Calculated properties

r²SCANh predicts that Cu8Sn3MoSe4S8 (space group Cm) has a largest local moment of 1.15 Bohr magnetons and a magnetization of 0.00 T.
r2SCAN predicts that GdPt4In (space group F-43m) (remark: the magnetic order is undecided) has a largest local moment of 7.04 Bohr magnetons, a magnetization of 0.75 T, a modulus of the electron spin polarization P(E$_F$) of 7 % and an energy change from FM to the most stable non-FM ordering of 0.0 meV per magnetic atom.
r²SCAN+rVV10 predicts that MnSb7As24Te48 (space group Cm) (remark: the magnetic order is undecided) has a largest local moment of 4.24 Bohr magnetons, a magnetization of 0.02 T, a modulus of the electron spin polarization P(E$_F$) of 58 % and an energy change from FM to the most stable non-FM ordering of 4 meV per magnetic atom.
r²SCAN+U gives GdNi(SO$_4$)(OH)$_3$ (space group Pnma) (remark: the magnetic order is undecided) a largest local moment of 6.88 Bohr magnetons, a magnetization of 0.00 T and an energy change from FM to the most stable non-FM ordering of -4 meV per magnetic atom.
r2SCAN gives Nb$_4$FeP (niobium iron phosphide) (space group I422) a largest local moment of 1.84 Bohr magnetons, a magnetization of 0.00 T, a modulus of the electron spin polarization P(E$_F$) of 0.00 % and an energy change from FM to the most stable non-FM ordering of -47 meV per magnetic atom.
r2SCAN predicts that NaGdGeO4 (space group Pnma) (remark: the magnetic order is undecided) has a largest local moment of 6.85 Bohr magnetons, a magnetization of 0.00 T and an energy change from FM to the most stable non-FM ordering of 0.0 meV per magnetic atom. As measured, it has a saturation moment per atom of 1.01 μB (polycrystal, in a saturating field, 0.4 K, saturation magnetisation in fields up to 7 T).
r2SCAN predicts that UMn$_4$Al$_8$ intermetallic (space group I4/mmm) has a largest local moment of 2.86 Bohr magnetons, a magnetization of 0.46 T, a modulus of the electron spin polarization P(E$_F$) of 36 % and an energy change from FM to the most stable non-FM ordering of -58 meV per magnetic atom.
r2SCAN gives La$_2$Bi intermetallic (space group I4/mmm) a largest local moment of 0.28 Bohr magnetons, a magnetization of 0.11 T, a modulus of the electron spin polarization P(E$_F$) of 14 % and an energy change from FM to the most stable non-FM ordering of 6 meV per magnetic atom.
r2SCAN predicts that cupromolybdite (Cu$_3$Mo$_2$O$_9$) has a largest local moment of 0.68 Bohr magnetons, a magnetization of 0.00 T and an energy change from FM to the most stable non-FM ordering of -17 meV per magnetic atom. In the lab, it shows an ordered moment of 0.74 μB (for Cu, the largest of the copper sites' moments, at 1.6 K, by neutron diffraction, on a powder).
r2SCAN gives GdCu$_4$Hg intermetallic (space group F$\bar{4}$3m) a largest local moment of 7.08 Bohr magnetons, a magnetization of 0.00 T, a modulus of the electron spin polarization P(E$_F$) of 0.00 % and an energy change from FM to the most stable non-FM ordering of -14 meV per magnetic atom.
r2SCAN gives Co$_3$Al$_2$B$_2$ (cobalt aluminum boride) (space group Cmmm) a largest local moment of 0.84 Bohr magnetons, a magnetization of 0.39 T, a modulus of the electron spin polarization P(E$_F$) of 5 % and an energy change from FM to the most stable non-FM ordering of 22 meV per magnetic atom.
r²SCANh predicts that Mg$_{15}$CrS$_{16}$ (magnesium chromium sulfide) (space group I4/mmm) (remark: the magnetic order is undecided) has a largest local moment of 3.51 Bohr magnetons, a magnetization of 0.08 T and an energy change from FM to the most stable non-FM ordering of -1 meV per magnetic atom.
r2SCAN gives Bi$_{15}$Sc$_{16}$RuO$_{48}$ (bismuth scandium ruthenium oxide) (space group R3) (remark: the magnetic order is undecided) a largest local moment of 3.24 Bohr magnetons, a magnetization of 0.05 T and an energy change from FM to the most stable non-FM ordering of 0.0 meV per magnetic atom.
r2SCAN gives Hf$_4$NiIr intermetallic (space group I422) (remark: the magnetic order is undecided) a largest local moment of 0.08 Bohr magnetons, a magnetization of 0.05 T and a modulus of the electron spin polarization P(E$_F$) of 5 %.
r2SCAN predicts that VRuP2 (space group Pmc21) has a largest local moment of 0.65 Bohr magnetons, a magnetization of 0.00 T, a modulus of the electron spin polarization P(E$_F$) of 0.00 % and an energy change from FM to the most stable non-FM ordering of -10 meV per magnetic atom.
r2SCAN predicts that Fe$_2$Co$_3$Al intermetallic (space group Cmmm) has a largest local moment of 3.02 Bohr magnetons, a magnetization of 1.70 T, a modulus of the electron spin polarization P(E$_F$) of 97 % and an energy change from FM to the most stable non-FM ordering of 178 meV per magnetic atom.
r2SCAN predicts that Pu3O4Te (space group P4/mmm) (remark: the magnetic order is undecided) has a largest local moment of 4.11 Bohr magnetons, a magnetization of 1.16 T and a modulus of the electron spin polarization P(E$_F$) of 100 %.
r2SCAN gives CoBe$_3$ intermetallic (space group I4/mmm) (remark: the magnetic order is undecided) a largest local moment of 1.00 Bohr magnetons, a magnetization of 0.16 T and a modulus of the electron spin polarization P(E$_F$) of 4 %.
r2SCAN predicts that half-Heusler MnNiSb has a largest local moment of 3.88 Bohr magnetons, a magnetization of 0.93 T, a modulus of the electron spin polarization P(E$_F$) of 56 % and an energy change from FM to the most stable non-FM ordering of 162 meV per magnetic atom. As measured, it has an ordered moment of 3.79 μB (for Mn, at 15 K, by polarised neutron scattering) and a saturation magnetisation of 0.929 T (C1b).
r²SCAN+rVV10 predicts that LuCo$_3$NiB (lutetium cobalt nickel boride) (space group P6/mmm) (remark: the magnetic order is undecided) has a largest local moment of 1.12 Bohr magnetons, a magnetization of 0.54 T, a modulus of the electron spin polarization P(E$_F$) of 54 % and an energy change from FM to the most stable non-FM ordering of 0.0 meV per magnetic atom.
r²SCAN+U predicts that Ca8La8Mn7Fe8GeO48 (space group P1) has a largest local moment of 3.93 Bohr magnetons, a magnetization of 0.79 T and an energy change from FM to the most stable non-FM ordering of 6 meV per magnetic atom.
r²SCAN+rVV10 predicts that GdInBr$_6$ (gadolinium indium bromide) (space group C2) (remark: the magnetic order is undecided) has a largest local moment of 6.97 Bohr magnetons, a magnetization of 0.31 T and an energy change from FM to the most stable non-FM ordering of 0.0 meV per magnetic atom.
r2SCAN gives VFe6Ge (space group R-3m) a largest local moment of 2.71 Bohr magnetons, a magnetization of 1.61 T and a modulus of the electron spin polarization P(E$_F$) of 49 %.
r2SCAN predicts that Ti$_3$Te$_4$ (titanium telluride) (space group C2/m) has a largest local moment of 1.30 Bohr magnetons, a magnetization of 0.26 T, a modulus of the electron spin polarization P(E$_F$) of 93 % and an energy change from FM to the most stable non-FM ordering of 11 meV per magnetic atom.